## wurtzite AlN doped with In (16.7% of all cation sites), with the dopants restricted to alternating c-planes, Al40In8N48 supercell, zero stress
HSE06 results
longitudinal sound velocity v33^D: 9.65 km/s

## non-crystalline Al2O3 with 7.2 surface OH groups per square nanometer, reaction O-[C3H9Si]* + AlMe2(OiPr) → O-AlMe(OiPr)* + [C3H9Si]Me (AlMe2(OiPr) = isopropoxodimethylaluminium) at a full inhibitor layer of (dimethylamino)trimethylsilane (bound by SiMe3(NMe2) + H* → SiC3H9* + C2H7N; 2.7 per nm²), less one molecule per cell,, A = 1.11 nm², P = 10 Pa
transition-state theory on optB88-vdW//r²SCAN+rVV10 results
remark: not checked against measurements; a higher saddle may lie on the way; one patch of a glass that a learned potential made; the slab has a lower form; with estimated vibrations
lg(r_net / s⁻¹) per site, competing pathways excluded, T = 150 °C: -11.5
lg(r_net / s⁻¹) per site, competing pathways excluded, T = 250 °C: -6.8
lg(r_net / s⁻¹) per site, competing pathways excluded, T = 350 °C: -3.6

## one palladium atom on an unsupported 1H-phase MoTe2 monolayer with one tellurium vacancy on the upper side, transition state for permeation through the layer
r²SCAN+rVV10 results
ΔE_def(sheet): 2.87 eV

## bare Ta(110), ordered monolayer of the phosphonic acid C8H19O3P (R-PO(OH)2 → RPO3H* + ½ H2, R = octyl), 3.72 molecules per nm², 2 per cell
rev-vdW-DF2 results
remark: this kind of calculation missed its lab check; such tilts were far too large
mean chain tilt from the substrate normal: 50 deg

## antiparallel bilayer of MoSi2N4 in AbBcBbA AcCbCcA stacking, anion positions in capital letters, lowest atomic plane first
rev-vdW-DF2 results
remark: not checked against measurements; sensitive to the choice of valence shells
energy relative to AbBcBbA BaAcAaB stacking: 73.01 meV per unit cell
distance from the top atomic plane of the lower layer to the bottom atomic plane of the upper layer: 3.456 Å

## α-cristobalite SiO2(101) surface with a coverage of 4.9 F/nm², etch step (*O)2SiF2 + CF2(g) → (*O)SiF2-CF2-*O (CF2 inserting into the Si-O back bond; once the site has reacted with 1 HF), 1.63 nm² supercell
r²SCAN+rVV10 results
new Si-C bond length in the product: 1.90 Å
new O-C bond length in the product: 1.35 Å

## Mo(110) precovered with 0.5 ML O in threefold hollow sites (2×1), with 7.2 Cl/nm² then adsorbed, surface unit cell of 1.12 nm²
RPBE//r²SCAN+rVV10 results
remark: a rebuilt layer, which a real surface needn't reach; r2SCAN+rVV10 missed its lab check on level shifts
Φ: 4.92 eV
modification-induced work function change, ΔΦ: 0.02 eV

## Cu at the (21-31) twin boundary in hcp Ru, one solute atom per 0.93 nm²
RPBE results
remark: only its sign in r2SCAN was checked against measurements
effect of solute on work of separation, per solute atom, Rice-Wang (positive = cohesion-enhancing, negative = embrittling), without solute rearrangement to other surface sites: -0.81 eV

## gas-phase reaction Si(OCH3)3(CH2CH2CH3) + SiH3NHSiH3 → Si(OCH3)2(N(SiH3)2)(CH2CH2CH3) + CH3OH, second reactant: a molecular model of an imide bridge; surface modeled: silicon nitride
PW6B95-D3(BJ)//ωB97X-D3(BJ) results
remark: not checked against measurements
enthalpy barrier at 298 K with respect to the free reactants on the singlet potential energy surface: 121.1 kJ mol⁻¹

## non-crystalline InGaZnO4 carrying 6.9 OH per nm² of surface, surface O atom (bonded to H and Ga, and to Hf of the adsorbate; 0.7 Å below the adsorbate-free surface's top heavy atom) beside intact adsorbed HfCl4, adsorbate coverage of 0.86 per nm²
PBEsol ΔSCF on r²SCAN+rVV10 geometries results
remark: its lab check passed, but had no case like this; one small patch, and a learned potential made the glass; the surface is metastable, as it has a lower form; a bond of the surface opens
O 1s binding energy (referenced to the vacuum level of the adsorbate-free surface, calibrated to one measured line): 536.76 eV
oxygen 1s core-electron binding energy shift (ΔCEBE) from the same level in the substrate: 2.11 eV

## monoclinic Ga2O3, fluorine–vacancy complex (F_O–V_Ga), charge 0, spin 1, on the Ga site with 4 O at a mean 1.84 Å and the O site with 3 Ga at a mean 1.91 Å, about C1 symmetry, nucleus: O with 3 Ga at 1.86 to 2.01 Å, 4.91 Å from the atom with the most spin
HSE06 results
oxygen-17 hyperfine interaction tensor eigenvalue closest to zero: 12.2 MHz
¹⁷O A-tensor eigenvalue of intermediate magnitude: 12.6 MHz
oxygen-17 hyperfine interaction tensor eigenvalue farthest from zero: -108 MHz
core correction A1c to the ¹⁷O Fermi-contact hyperfine coupling: 34.7 MHz

## L10 PdZn
PBEsol results
a-axis length: 2.860 Å
unit cell dimension c: 3.350 Å
measured: a = 2.899, c = 3.346 Å (diffraction)

## the first transition state in the aqueous oxidation of the Si-Si bond of SiH-Si under the dimer of a nine-atom cage cut from Si(100) and capped with H (a cluster model of silicon) by H2O2, 3 further explicit waters, etchant at 1 mol/L, multistep oxidation; at this point: Si-O forms and 2 H transfers
B3LYP-D4/C-PCM results
Si-Si bond distance (bond to the leaving group): 2.373 Å
magnitude of the imaginary vibrational frequency: 451 1/cm

## bare TiN(100), reaction [C4H9S]* + RuO4 → [C4H9S]ORuO3* at a full inhibitor layer of butanethiol (bound by BuSH → C4H9S* + ½ H2; 5.6 per nm²), 1.78 nm² cell
rev-vdW-DF2//r²SCAN+rVV10 results
remark: not checked against measurements; other bonds change too; the reference layer relaxed to a lower form
reaction energy to the adsorbed products, relative to the separated reactants: -1.72 eV

## amorphous multicomponent oxide with In, Ga and Zn cations in a mole ratio of 1:3:2, O atom (bonded to 2 Ga and 1 Zn at 1.81 to 2.07 Å) (the higher in coupling of 2 such), pristine structure from quench run 7
r2SCAN results
remark: such values missed their lab check; a learned potential made the glass
¹⁷O quadrupolar coupling constant C_Q: 5.31 MHz
electric field gradient asymmetry parameter: 0.68

## borophosphosilicate glass with three B and two P to 14 Si (modelled as Si28B6P4O75), reaction Si-O + NH3 → Si-NH2 + H-O of one molecule with one Si-O bond, at one 1.63 Å bond picked for a low transition state, with the attacked Si bonded to 4 O, and the leaving O to 1 P and 1 Si at an angle of 151° to the bond
rev-vdW-DF2 on r²SCAN+rVV10 geometries results
remark: the same calculation in r2SCAN+rVV10 missed its lab check on reaction energies; the glass is a bond-switching model
ΔrE relative to the infinitely separated molecule and glass, negative if exoergic: -0.01 eV

## amorphous In-Ga-Zn oxide (In:Ga:Zn = 2:2:1), Ga atom (bonded to 4 O; 3.51 Å from the defect) at interstitial H (charge -1; as H on metal; nearest metals In at 1.7 Å, In at 3.1 Å, In at 3.2 Å, Ga at 3.4 Å and Ga at 3.5 Å)
r2SCAN results
remark: not checked against measurements; a learned potential made the glass; usually not the lowest form at this charge; includes a lasting rearrangement of the glass; without the cell's charged background, about 0.2 eV higher per unit of positive charge; with the core hole its sign may differ
Ga 1s XPS binding energy shift (initial-state approximation) referenced to the mean of all Ga sites in the defect-free film: 0.00 eV
Ga 1s BE shift (initial state only, same atom, defective minus pristine): -0.03 eV

## gaseous GeH3(OiPr), name: isopropoxygermane
PBE0-D3(BJ)//ωB97X-D3(BJ) results
remark: not checked against measurements
vertical IE: 9.57 eV
adiabatic ionization energy: 9.05 eV

## cubic BAs in F-43m, interstitial P, in the growth that favours it most, with chemical potentials relative to the elements of -0.82 eV for P
r²SCAN with HSE06 band edges results
remark: a lower state may be missing; not converged with the cell's size; not checked against measurements
formation energy (charge -1, Fermi level at VBM): 8.67 eV
formation energy for EF in the middle of the band gap: 7.76 eV

## non-crystalline In-Zn oxide of metal composition In:Zn = 1:2, Zn atom (neighbours O at 1.96, 2.04, 2.08 and 2.09 Å; H at 1.73 Å; nearest metal Zn at 2.60 Å; 1.73 Å from the defect) at interstitial H (charge -1; as H on metal; nearest metals Zn at 1.7 Å, Zn at 1.7 Å, Zn at 1.8 Å, Zn at 2.8 Å and In at 3.2 Å)
r²SCAN ΔSCF results
remark: not checked against measurements; a learned potential made the glass; it may ionize in a larger cell; usually not the lowest form at this charge; without the cell's charged background, about 0.2 eV higher per unit of positive charge
EB(Zn 2p) − ⟨EB(Zn 2p, defect-free film)⟩: -0.35 eV

## amorphous Si3N4 with 4.3 NH2 and 4.3 NH per nm², reaction N-H* + Mo(C6H6)2 → N-Mo(C6H6)(C6H6·H)*, 1.16 nm² cell, gas at 10 Pa
transition-state theory on ωB97M-V//r²SCAN+rVV10 results
remark: r2SCAN+rVV10 missed its lab check on sticking probabilities; a lower path may exist; an approximate top, which may be no true saddle; its edge-sharing tetrahedra may be unusually reactive; one patch of a glass that a learned potential made; the slab has a lower form
base-10 logarithm of the unimolecular rate constant from the adsorbed state in s⁻¹ at 250 °C: -8.8

## pseudomorphic Ir/Pt(100)
r²SCAN+rVV10 results
remark: this method missed its lab check on wetting; the program warned about an electronic state
differential formation energy per atom of monolayer 3 (reference: unstrained bulk metal): 0.05 eV
first-monolayer subsurface energy relative to the surface overlayer, per atom (negative if burial is favoured): -0.62 eV

## diamond cubic Si in Fd-3m, N on Si's site next to interstitial C, in its lowest form at each charge
HSE06 results
hydrostatic strain-induced shift in formation energy for charge state q = -1 at ΔV/V = -1.5%, with EF at the valence band maximum: -217 meV
hydrostatic strain-induced shift in formation energy for charge state q = -1 at ΔV/V = +1.5%, with EF at the valence band maximum: 208 meV
E_f(ε) − E_f(0) for charge state q = -1 with EF at the VBM, biaxial strain ε = -2% in the (001) plane, most favorable orientation: -858 meV
E_form(ε = -1%) − E_form(ε = 0), uniaxial σ ∥ [110], q = -1, EF = EV, lowest-energy orientation: -306 meV
E_form(ε = +1%) − E_form(ε = 0), uniaxial σ ∥ [110], q = -1, EF = EV, lowest-energy orientation: -24 meV

## Pt2Ga in Pmma, r2SCAN structure, axes b < c < a
LAK results
ballistic conductance per unit area across the (111) plane: 0.151 ×10¹⁵ S/m²